Calculated properties

1. rhombohedral sodium bismuth tetrafluoride [#166]: rev-vdW-DF2 (remark: doubtful: it includes the strain energy of another functional's geometry) energy of formation -2.57 eV per atom
2. AlB2-type CaGa2: r2SCAN energy of formation -0.58 eV per atom [experiment: CaGa2 (P63/mmc): formation enthalpy = -116 kJ/mol (give or take 0.05, at 298 K, by liquid-gallium solution calorimetry)]
3. C15 HfZn2: PBE energy of formation -0.20 eV per atom
4. orthorhombic TaSbS5 [#63]: PBE (remark: doubtful: it includes the strain energy of another functional's geometry) energy of formation -0.11 eV per atom
5. cubic zirconium disilicide [#225]: PBEsol (remark: doubtful: it includes the strain energy of another functional's geometry) energy of formation 0.18 eV per atom [experiment: ZrSi2 (C49, Cmcm): formation enthalpy = -159 kJ/mol (298 K)]
6. rhombohedral barium hafnium oxide Ba2Hf7O16 [#148]: SevenNet-l3i5+D3(BJ) (machine-learned potential) energy of formation -3.52 eV per atom
7. trigonal Al2InGa3N3Sb3 [#157]: MACE-MPA-0 (machine-learned potential) energy of formation -0.19 eV per atom
8. Tm2CoPbGe [C2/m]: PBE energy of formation -0.50 eV per atom
9. BiSbSeTe2, sheet: r2SCAN energy of formation -0.25 eV per atom
10. monoclinic platinum nickel silicide Pt3NiSi4 [#6]: WC (remark: doubtful: it includes the strain energy of another functional's geometry) energy of formation -0.66 eV per atom
11. orthorhombic ordered WGe0.5Si1.5 [#39]: r2SCAN energy of formation -0.18 eV per atom
12. Mg6HgTe7 [R3m]: PET-OMAD-S (machine-learned potential) energy of formation -0.72 eV per atom
13. Lu4AlNbO10 [Cc]: PBEsol (remark: doubtful: it includes the strain energy of another functional's geometry) energy of formation -3.35 eV per atom
14. B2 NiZr: PBEsol energy of formation -0.35 eV per atom [experiment: NiZr (Cmcm): formation enthalpy = -101 kJ/mol, or -0.523 eV per atom (give or take 0.016, by direct synthesis calorimetry)]
15. ordered Mg0.5Cd0.5Br2, atomically thin sheet: LDA energy of formation -1.43 eV per atom
16. rhombohedral ordered ZnTe0.5Se0.5 [#166]: PBEsol (remark: doubtful) energy of formation -0.27 eV per atom
17. cubic lanthanum iron sulfide LaFeS3 [#221]: AM05 (remark: doubtful: it includes the strain energy of another functional's geometry) energy of formation -1.06 eV per atom
18. tetragonal lead titanium nitride PbTiN2 [#129]: rSCAN (remark: doubtful: it includes the strain energy of another functional's geometry) energy of formation -0.79 eV per atom
19. rhombohedral MgSO [#146]: PBE+D3(BJ) energy of formation -1.57 eV per atom
20. hexagonal tantalum tungsten telluride TaWTe4 [#187]: PBE (remark: doubtful: it includes the strain energy of another functional's geometry) energy of formation -0.19 eV per atom
21. tetragonal lithium titanium tungsten oxide Li2TiWO6 [#123]: LDA (remark: doubtful: it includes the strain energy of another functional's geometry) energy of formation -2.65 eV per atom
22. rhombohedral lithium nitrate [#167]: SevenNet-0 (machine-learned potential) energy of formation -1.02 eV per atom [experiment: formation enthalpy = -482.33 kJ/mol (298 K)]
23. tetragonal barium hafnium lead oxide Ba3HfPb2O9 [#123]: WC (remark: doubtful: it includes the strain energy of another functional's geometry) energy of formation -2.32 eV per atom
24. ScInO3 [R32]: PBEsol energy of formation -2.59 eV per atom
25. Zn5S4Se [R3m]: LDA (remark: doubtful: it includes the strain energy of another functional's geometry) energy of formation -0.88 eV per atom
26. FeB-type YCu [#62]: MACE-MPA-0 (machine-learned potential) energy of formation -0.25 eV per atom [experiment: YCu (Pm-3m): formation enthalpy = -39 kJ/mol, or -0.2 eV/atom]
27. cubic zirconium(IV) telluride [#205]: LDA energy of formation -0.60 eV per atom [experiment: ZrTe2 (P-3m1): formation enthalpy = -294.1 kJ/mol (powder, 298.15 K, fluorine combustion calorimetry)]
28. double perovskite Ba2ScTaO6 [#225]: PBEsol energy of formation -3.30 eV per atom
29. trigonal AgInB2C2 [#164]: PBE (remark: doubtful: it includes the strain energy of another functional's geometry) energy of formation 0.38 eV per atom
30. Sn4SSe3 [Pm]: PBE (remark: doubtful: it includes the strain energy of another functional's geometry) energy of formation -0.43 eV per atom
31. trigonal zirconium molybdenum nitride ZrMoN2 [#156]: PET-OMat-S (machine-learned potential) energy of formation -0.87 eV per atom
32. In2B2N3P [Pmm2]: LDA energy of formation 0.42 eV per atom